HSE run on Co2TaTe2 in Pnma finished: theoretical energy band gap = 0.00 eV
r²SCAN+U run on BaLa2NiO5 in P-421m finished: enthalpy of formation = -2.97 eV atom⁻¹
GGA-PBEsol run on Ge3O8Pt in P-42_1m finished: bulk elastic modulus = 239 GPa
r²SCAN+rVV10 run on Hg3Zn3Se4S2 in P-421m, (001) surface finished: surface energy = 0.25 J m⁻²
r²SCAN+rVV10 run on Ba3BiO5 in Pmn21 finished: density = 6.93 g cm⁻³, decomposition energy ΔE_d (compound minus competing phases) = 17 meV per atom, cohesive energy per atom = 5.01 eV atom⁻¹
HSEsol run on CaO2Zn in R-3m finished: enthalpy of formation = -2.14 eV atom⁻¹
r²SCAN+U run on IrO6Sr2V in I4/m finished: enthalpy of formation = -2.44 eV atom⁻¹
r²SCAN run on Ba3Nb2O9 in Cm finished: density = 5.45 g cm⁻³, decomposition energy ΔE_d (compound minus competing phases) = 71 meV per atom, cohesive energy per atom = 6.09 eV atom⁻¹
r²SCAN run on C26CuTi26 in Fm-3m, NSP calculation finished: enthalpy of formation = -0.86 eV atom⁻¹
r²SCAN run on BaSrZr8Tc6Bi2 in Pmma finished: enthalpy of formation = -0.54 eV atom⁻¹
r²SCAN run on AlCa2NbO6 (110) surface in P2_1/c finished: surface energy = 1.41 J m⁻²
HSE run on BaMo3O10 in P21/c finished: theoretical energy band gap = 3.88 eV
r²SCAN+rVV10 run on Be3Cd4S8Zn in C2 finished: density = 4.23 g cm⁻³, decomposition energy ΔE_d (compound minus competing phases) = 30 meV per atom, cohesive energy per atom = 3.65 eV atom⁻¹
r²SCAN run on Hf4LiO39ScZr15 in P1 finished: decomposition energy ΔE_d (compound minus competing phases) = 33 meV per atom
r²SCANh run on Hf11N16Ru in P2 finished: volume = 10.8 Å³/atom
HSE run on O33Te16 in P1 finished: theoretical band gap including spin-orbit coupling = 4.06 eV
r²SCAN+rVV10 run on Cs8I6Pd in Pm-3m finished: enthalpy of formation = -1.40 eV atom⁻¹
r²SCAN run on AuBiCa2 in P2_1/m finished: density = 7.07 g cm⁻³, decomposition energy ΔE_d (compound minus competing phases) = 4 meV per atom, cohesive energy per atom = 3.44 eV atom⁻¹
r²SCAN run on AgAu11In4Pd20Ti4 in P-1 finished: enthalpy of formation = -0.44 eV atom⁻¹
r²SCAN+rVV10 run on Ce2TeI2 in R-3m finished: density = 5.84 g cm⁻³, decomposition energy ΔE_d (compound minus competing phases) = -2 meV per atom, cohesive energy per atom = 4.43 eV atom⁻¹, electronic density of states at the Fermi level N(E_F) = 0.88 per eV per atom
r²SCAN run on C3Ta2W in P6_3/mmc finished: magnetic moment = 0.00 μ_B/atom
r²SCAN run on NaCaZrNbO6 in P21 finished: bulk elastic modulus = 141 GPa
LDA run on PdSnTh in Pnma finished: enthalpy of formation = -0.85 eV atom⁻¹
r²SCAN run on Mg2WMoN4 in Pmmn finished: elastic shear modulus = 208 GPa, Young's modulus of elasticity = 496 GPa
r²SCAN+rVV10 run on 1T-tin(IV) selenide in P-3m1 finished: volume = 26.4 Å³/atom; vs measured: volume = 25.64 Å³/atom (diffraction)
r²SCAN+rVV10 run on AgGaSeTe in I2_12_12_1 finished: E_b (hydrogenic donor) = 9.4 meV, donor Bohr radius = 67.1 Å, static permittivity ε_s in the screened Coulomb potential of a point charge = 11.4
r²SCANh run on NiTc2O8 in P-3 (remark: the magnetic order is undecided) finished: maximum local magnetic moment = 1.69 Bohr magnetons, saturation magnetic polarisation J_s = 0.14 T, ferromagnetic stabilization energy relative to the lowest competing magnetic order = 0.0 meV per magnetic atom
r²SCAN run on Pt6SnBi in I4mm finished: bulk elastic modulus = 164 GPa
r²SCAN run on C14 Laves phase Cu3Mg2Si (10-10) surface finished: work function Φ = 4.00 eV
r²SCAN+D4 run on 1T-molybdenum(IV) sulfide (10-10) surface (remark: perhaps lowered by a distortion) finished: surface energy = 0.23 J m⁻²
the study of doping limits (r²SCAN, against HSE06's band edges) run on AlKSe2 in I4/mcm finished: lowest Fermi level attainable by p-type doping, referenced to the VBM = -0.31 eV, n-type doping limit below the conduction band minimum = 1.49 eV
G0W0 from r²SCAN run on Rb4BaSrTh2O8 in C2/m finished: one-shot GW band gap = 5.03 eV